DFT results

hexagonal diamond Si (space group P63/mmc), +0.5% uniaxial strain along [1-100]
functional: PW91
computed smallest direct gap: 0.939 eV
experiment: unstrained Si (Fd-3m): smallest direct gap 3.4 eV (300 K)

AlIn4P5 (space group R3m)
functional: GGA-PBEsol
computed smallest direct gap: 0.893 eV
experiment: Al0.2In0.8P (P63mc): band gap 1.8 eV (nanostructure, 300 K, broad cathodoluminescence peak assigned to the shell)

perovskite-type rubidium niobate (space group Amm2), +1.2% strain applied along the [001] axis
functional: GW (G0W0 from PBE)
computed smallest direct gap: 4.548 eV

HgPbI4 (space group R-3m)
functional: DFT-LDA
computed smallest direct gap: 1.442 eV

Si2GeO6 (space group C222), +2% strain applied along the [100] axis
functional: PBE0@PBE
computed smallest direct gap: 7.412 eV

scotlandite (lead sulfite), +2% strain applied along the [001] axis
functional: HSE06@PBE
remark: doubtful: the step to a band edge, which was taken from another method's bands, may not hold here
computed smallest direct gap: 4.394 eV

indium monosulfide (space group C2/m), under biaxial strain of +3% in the (010) plane, other dimensions fixed
functional: HSE06 hybrid DFT
computed smallest direct gap: 1.716 eV
experiment: unstrained InS (orthorhombic, Pnnm): smallest direct gap 2.58 eV (single crystal, 10 K, optical absorption)

coesite (silica) (space group C2/c)
functional: WC
computed smallest direct gap: 5.665 eV
experiment: SiO2 (P42/mnm): optical gap 8.75 eV (single crystal, 290 K, optical absorption threshold)

Ga2CS (space group P3m1), using the Al2CS cell parameters
functional: HSE06 hybrid DFT
computed smallest direct gap: 2.611 eV

SnCdCu2O4 (space group C2/m), under biaxial strain of +1.5% in the (001) plane
functional: PBE+D3+U
computed smallest direct gap: 0.733 eV

SnSe2 (space group I-42d)
functional: GW (G0W0 from PBE)
computed smallest direct gap: 1.872 eV
experiment: SnSe2 (P-3m1): smallest direct gap 1.62 eV (optical measurement)

GeSi2N4 (space group P21/m)
functional: rSCAN
computed smallest direct gap: 4.396 eV

lanthanum gallate (space group Imma)
functional: HSE06 hybrid DFT
computed smallest direct gap: 5.023 eV
experiment: LaGaO3 (orthorhombic perovskite, Pnma): band gap 4.4 eV

HfCaO2F2 (space group R3m), -2.4% strain applied along the [11-20] axis
functional: SCAN
computed smallest direct gap: 6.064 eV

BiInSe2Te, sheet, -0.5% biaxial strain in its plane
functional: PBE0@PBE
computed smallest direct gap: 2.416 eV

1T-tin disulfide, under biaxial strain of +2% in the (0001) plane
functional: PBEsol+D3(BJ)
computed smallest direct gap: 0.708 eV
experiment: unstrained SnS2 (P-3m1): smallest direct gap 2.88 eV (optical measurement)

TaPb2LuO6 (space group R3)
functional: DFT-LDA
computed smallest direct gap: 1.690 eV

Al3LuC3 (space group P63/mmc)
functional: HSE06 hybrid DFT
computed smallest direct gap: 2.022 eV

scandium oxide (space group R3m)
functional: HSEsol
computed smallest direct gap: 5.230 eV
experiment: Sc2O3 (Ia-3): band gap 6.0 eV (approximate)

Sn2GeSiO8 (space group Cmm2)
functional: B3LYP
computed smallest direct gap: 3.622 eV

quartz-type boron arsenate
functional: r2SCAN meta-GGA
computed smallest direct gap: 5.128 eV

ZrAg2BaTe4 (space group Cmm2)
functional: GLLB-SC
computed smallest direct gap: 2.606 eV

bismuth phosphate (space group Cmcm)
functional: PBE0@PBE
computed smallest direct gap: 6.259 eV

hydrogen selenide (space group P42nm)
functional: HSE06@PBE
computed smallest direct gap: 4.606 eV